C3H12N12O3 (P-1): calculated and measured properties

Volume
- expt.: 9.20 Å³/atom (296 K, diffraction)
- expt.: 8.93 Å³/atom (100 K, diffraction)
- calculated, r2SCAN+rVV10: 8.54 Å³/atom